Computed values

Sr2TiTaO6 (P4/mmm) / DFT (r2SCAN) / density of states within about 0.2 eV of the Fermi energy 0.216 states/eV per atom
PdAg3 (I4/mmm) / DFT (LDA) / average volume per atom 15.5 A^3/atom
Pb3CGe2 (Cm) / DFT (r2SCAN) / average volume per atom 27.2 A^3/atom
dibismuth triselenide (Pnma), (010)-plane biaxial strain: -1.5% / DFT (LDA) / average volume per atom 26.7 A^3/atom [experiment: unstrained Bi2Se3 (Pnma): volume 28.11 Å³/atom (diffraction)]
La2TiFeO6 (P4/mmm) / DFT (PBE) / lattice constant a 5.592 Å / unit-cell parameter c 3.911 Å / mass density 6.482 g/cm³ / nearest-neighbor distance averaged over all atoms 2.111 Å
PbSnSeTe (R3m), (0001)-plane biaxial strain: -1.2% / DFT (PBEsol) (remark: without LO-TO splitting) / highest-frequency Γ mode without LO–TO splitting 124 cm^-1
Th5Sb3 (P63/mcm), at 2 GPa / DFT (r2SCAN) / average volume per atom 30.1 A^3/atom
ScAuNAs (R3m), at 3 GPa / DFT (PBE) / electronic DOS g(EF) 0.555 states/eV per atom / average Fermi velocity 5.220 10⁵ m/s
WCo3PtPd3 (P-4m2) / DFT (PBEsol) / density of states within about 0.2 eV of the Fermi energy 0.860 states/eV per atom / near-EF spin polarization -51.94 % / largest atomic spin magnetic moment 1.132 μ_B
WGa2B2 (Imm2) / MACE-MPA-0 (machine-learned potential) (remark: without LO-TO splitting) / highest-frequency Γ mode without LO–TO splitting 684 cm^-1
InAlO3 (Pm-3m) / DFT (PBE) / lattice constant a 3.718 Å / mass density 6.133 g/cm³ / nearest-neighbor distance averaged over all atoms 2.013 Å
HgMg5Te6 (Cm) / PET-MAD-S 1.6 (machine-learned potential) / average volume per atom 34.0 A^3/atom
Ag3SbSe3 (R3c) / PET-OMat-S+D3(BJ) (machine-learned potential) / incompressibility 29 GPa
lanthanum lutetium oxide (P-3m1) / HSE06@PBE / calculated direct band gap 5.482 eV [experiment: LaLuO3 (perovskite, Pnma): optical gap 5.6 eV]
Co2HfGe2 (Pbcm) / DFT (PBE) / heat of formation -0.45 eV per atom
HfTaNbZrO8 (Cmm2), +3% uniaxial strain parallel to [100] / DFT (r2SCAN) / average volume per atom 12.5 A^3/atom
Cd2ZnS3 (I-4m2) / PW91 / average volume per atom 24.1 A^3/atom
epsilon-Ag3Sn (Pmmn), (010)-plane biaxial strain: +2.4% / DFT (PBEsol) / density of states within about 0.2 eV of the Fermi energy 0.289 states/eV per atom
CoNiGe2 (Pmn21), (001)-plane biaxial strain: -2% / DFT (PBE) / lattice constant a 3.338 Å / b lattice parameter 5.211 Å / unit-cell parameter c 6.090 Å / mass density 8.242 g/cm³ / nearest-neighbor distance averaged over all atoms 2.334 Å / d_min(Ni–first shell) 2.321 Å
Cd5S4Se (Cm), (010)-plane biaxial strain: +2% / DFT (PBEsol) / electron effective mass 0.09 m₀
HfZrCrN3 (P3m1), fixed HfZrTiN3 cell / RPBE / density of states within about 0.2 eV of the Fermi energy 0.344 states/eV per atom / near-EF spin polarization -7.69 % / largest atomic spin magnetic moment 2.476 μ_B
InGaP2 (P3m1) / DFT (PBEsol) / electron effective mass 0.08 m₀ [experiment: InGaP2 (alloy, F-43m): electron mass 0.092 m_e (film, optically detected cyclotron resonance)]
YHg (Pm-3m) / DFT (r2SCAN) / density of states within about 0.2 eV of the Fermi energy 0.762 states/eV per atom / average Fermi velocity 4.829 10⁵ m/s
Cs2NiO2 (I4/mmm), fixed Rb2NiO2 cell / DFT (PBEsol) / calculated band gap 0.83 eV